Simulation summary

formula, space group, case, experimental value, functional, remark, result
cubic double perovskite ReCrSr₂O₆, -, -, -, PBE+U, doubtful, density of states within about 0.2 eV of the Fermi energy 0.267 states/eV per atom; near-EF spin polarization -100 %; largest on-site spin moment 2.682 μB
orthorhombic ZnLiPO₄, Pnma, -, -, PBEsol, -, calculated band gap Eg 4.13 eV
rhombohedral Ni₃C, -, -, -, TPSS, -, density of states within about 0.2 eV of the Fermi energy 0.642 states/eV per atom
orthorhombic CaSrGe, Pnma, lattice fixed to that of SrCaSi, -, PBEsol, -, calculated minimum direct energy gap 0.378 eV
HfNCl, R-3m, +1.5% biaxial strain in the (0001) plane, -, optB88-vdW, -, ΔE vs. the undeformed cell 5.836 meV atom⁻¹; mean in-plane stress σ∥ (positive = tensile) 3.597 GPa
tetragonal TaZr₂HfO₈, P4̄m2, -, -, PBEsol, doubtful, density of states within about 0.4 eV of the Fermi energy 0.303 states/eV per atom
monoclinic Ni₂PtCoSi₄, Pm, -, -, GFN1-xTB (tight binding), doubtful: it relaxed to a cell whose proportions differ from the given one's by over 8%; without LO-TO splitting, highest optical phonon frequency at Γ 356 1/cm
SrHgPBr, Pmm2, -1% uniaxial strain along [010], -, PBE+D3(BJ), -, volume per atom 28.9 Å³/atom
orthorhombic AlCo₃, Pmmn, -, -, PBEsol, -, volume per atom 10.9 Å³/atom
monoclinic GaInO₃, Cm, "+3% (100) biaxial strain, out-of-plane dimension fixed", -, PBE, -, ΔE vs. the undeformed cell 21.17 meV atom⁻¹; mean in-plane stress σ∥ (positive = tensile) 8.663 GPa
MoNbS₄, -, "2D slab, uniaxial ΔL/L0 = +1.5% along the in-plane direction orthogonal to a shortest lattice vector", -, PBEsol, -, lattice constant a 3.221 Å; unit-cell edge length b 5.688 Å; average nearest-neighbor distance 2.414 Å; thickness between the outermost atoms 3.106 Å; shortest S nearest-neighbour distance 2.408 Å; largest S–ligand distance in the first coordination shell 2.468 Å
trigonal Zn₅CdS₆, P3m1, (0001) in-plane biaxial strain of +3%, -, PBE, -, lattice constant a 4.014 Å; c 18.91 Å; density 3.975 g/cm^3; average nearest-neighbor distance 2.379 Å; shortest Cd nearest-neighbour distance 2.522 Å; largest Cd–ligand distance in the first coordination shell 2.561 Å
GdN, Fm-3m, at 4 GPa, "GdN (Fm-3m): ordered moment = 7 μB (film, 79.4 nm, for Gd, SQUID saturation magnetisation)", PBEsol, -, density of states within about 0.2 eV of the Fermi energy 0.066 states/eV per atom; near-EF spin polarization 62.88 %; largest on-site spin moment 6.809 μB
orthorhombic TiTa₃Si₈, C222, "[010] axis strained by +2.4%, remaining dimensions unchanged", -, MACE-MPA-0 (machine-learned potential), -, "ΔE vs. the undeformed cell 10.42 meV atom⁻¹; σ (uniaxial, tension positive) 9.255 GPa"
Hf2NbO6, P-3m1, -, -, PBEsol, -, density of states within about 0.2 eV of the Fermi energy 0.683 states/eV per atom
SrMg, Pm-3m, on the lattice of SrHg, -, PBE, -, bulk modulus K 30 GPa